Calculated properties

AuCs5Te2 [C2/c] | GGA-PBE | V/N 65 A^3/atom
CoGeZn [Imm2] | r²SCAN | V/N 14 A^3/atom
BiMo2NaO8 [I-4] | r²SCAN | V/N 13 A^3/atom
Cl6CsScTl2 [F-43m] | r2SCAN+rVV10 | V/N 32 A^3/atom
EuGePd [Pnma] | r²SCAN | V/N 21 A^3/atom; vs observed: EuGePd (P21/c): volume = 22.18 Å³/atom (diffraction)
KB2F7 [C2] | GGA-PBE | V/N 21 A^3/atom
AgCo3N [Pm-3m] | r²SCAN | V/N 11 A^3/atom
Mn2SnBi2 [Ibam] | r²SCAN | V/N 25 A^3/atom
BaFe2O4 [Imm2] | r2SCAN+U | V/N 16 A^3/atom; vs observed: BaFe2O4 (Cmc21): volume = 15.40 Å³/atom (diffraction)
FeO6Se2Tl [R3] | GGA-PBE | V/N 18 A^3/atom
ClS3 [C2] | r2SCAN+D4 | V/N 28 A^3/atom
Fe8O16Si3 [Pm] | r2SCAN+U | V/N 10 A^3/atom
BHfLuRu6 [F-43m] | r²SCAN | V/N 14 A^3/atom
BaNi2F6 [P-31m] | r2SCAN+rVV10 | V/N 15 A^3/atom
LaZn [Cmcm] | r²SCAN | V/N 27 A^3/atom; vs observed: LaZn (Pm-3m): volume = 26.37 Å³/atom (diffraction)
PtSe2Tl2 [Pbam] | r²SCAN | V/N 27 A^3/atom